Computed values

* rhombohedral CdZn6Se3Te4 (R3m, no. 160): r2SCAN meta-GGA atomic volume 26.9 Å³ per atom
* CeTe (Fm-3m): DFT (PBEsol) atomic volume 30.3 Å³ per atom; vs lab value: volume 31.95 Å³/atom (diffraction)
* CdHgZn2S4 (Cm): DFT (PBEsol) atomic volume 22.1 Å³ per atom
* monoclinic SnSi6Ge7 (C2, no. 5), -0.5% biaxial strain in the (100) plane: DFT (PBEsol) atomic volume 22.0 Å³ per atom
* hexagonal MgY2Te4 (P-6m2, no. 187), -1% biaxial strain in the (0001) plane: r2SCAN meta-GGA atomic volume 39.9 Å³ per atom
* TaNbCSi (R3m): PET-OMat-S (machine-learned potential) atomic volume 14.3 Å³ per atom
* A15 triniobium aluminide (Pm-3n, no. 223), +0.5% biaxial strain in the (110) plane: PET-OMat-S (machine-learned potential) atomic volume 17.8 Å³ per atom
* monoclinic IrPdNi2Si4 (Pm, no. 6), +2% biaxial strain in the (010) plane: DFT (PBEsol) atomic volume 13.3 Å³ per atom
* KHg2 (Imma): DFT (PBE) (remark: doubtful) atomic volume 34.4 Å³ per atom; vs lab value: volume 30.55 Å³/atom (diffraction)
* hcp ruthenium (P63/mmc, no. 194): WC atomic volume 13.5 Å³ per atom; vs lab value: volume 13.55 Å³/atom (diffraction)
* monoclinic Pt3PdGeSi3 (Pm, no. 6), -2.4% uniaxial strain along [010]: DFT (PBEsol) atomic volume 15.1 Å³ per atom
* tetragonal In2BiSe4 (P4/nnc, no. 126): SevenNet-l3i5 (machine-learned potential) atomic volume 32.4 Å³ per atom
* orthorhombic Cu3Mn (Pmmm, no. 47), +3% biaxial strain in the (001) plane: DFT (PBEsol) atomic volume 12.3 Å³ per atom
* hexagonal CaHg5 (P6/mmm, no. 191): DFT (PBEsol) atomic volume 25.3 Å³ per atom
* hexagonal silica (SiO2) (P6222, no. 180): DFT (PBE) atomic volume 14.0 Å³ per atom; vs lab value: volume 13.23 Å³/atom (diffraction)
* Sr2RuHfO6 (P4/mmm), at 8 GPa: DFT (PBE) atomic volume 12.8 Å³ per atom
* trigonal Ge5Si (P-3m1, no. 164), -1% biaxial strain in the (0001) plane: PET-OMAD-S (machine-learned potential) atomic volume 21.9 Å³ per atom
* Hf3Ti4N7 (C2/m): PET-OMAD-S (machine-learned potential) atomic volume 10.3 Å³ per atom
* tetragonal Na2Zn2CSe (P4mm, no. 99), -1.5% uniaxial strain along [110]: DFT (PBEsol) atomic volume 17.3 Å³ per atom
* bcc molybdenum: EAM (force field) atomic volume 15.6 Å³ per atom; vs lab value: volume 15.58 Å³/atom (diffraction)
* trigonal Cr3RuCN3 (P3m1, no. 156): PET-OMat-S (machine-learned potential) atomic volume 8.7 Å³ per atom
* tetragonal ordered AlP0.5As0.5 (P-4m2, no. 115), -2.4% biaxial strain in the (001) plane: optB86b-vdW atomic volume 21.4 Å³ per atom
* MgCdZn2O4 (Cm): MACE-MPA-0 (machine-learned potential) atomic volume 13.4 Å³ per atom
* orthorhombic Sr2ScTaO6 (Pmm2, no. 25): DFT-LDA (remark: doubtful) atomic volume 12.8 Å³ per atom
* tetragonal lithium hexafluoroplatinate(IV) (Li2PtF6) (P42/mnm, no. 136), +2% biaxial strain in the (001) plane: DFT (PBE) atomic volume 12.0 Å³ per atom; vs lab value: unstrained Li2PtF6 (P42/mnm): volume 10.93 Å³/atom (150 K, diffraction)
* Ti2TaMoCo8 (P3m1): PET-OMat-S (machine-learned potential) atomic volume 12.2 Å³ per atom
* beta-tin, +1.5% biaxial strain in the (001) plane: DFT (PBE) atomic volume 28.9 Å³ per atom; vs lab value: unstrained Sn (I41/amd): volume 27.06 Å³/atom (298 K, diffraction)
* hexagonal WTiSe2Te2 (P-6m2, no. 187): vdW-DF-C09 atomic volume 22.8 Å³ per atom
* orthorhombic GeSi2 (Imma, no. 74): GFN1-xTB (tight binding) atomic volume 22.7 Å³ per atom
* trigonal Ag2H (P-3m1, no. 164): DFT (PBEsol) atomic volume 12.1 Å³ per atom
* orthorhombic PdPtS2 (Pmmm, no. 47), Pmmm order with 67% unlike pairs: MACE-MPA-0 (machine-learned potential) atomic volume 19.2 Å³ per atom
* monoclinic HfSeTe (P2/m, no. 10), -2.4% uniaxial strain along [100]: MACE-MPA-0+D3(BJ) (machine-learned potential) atomic volume 26.4 Å³ per atom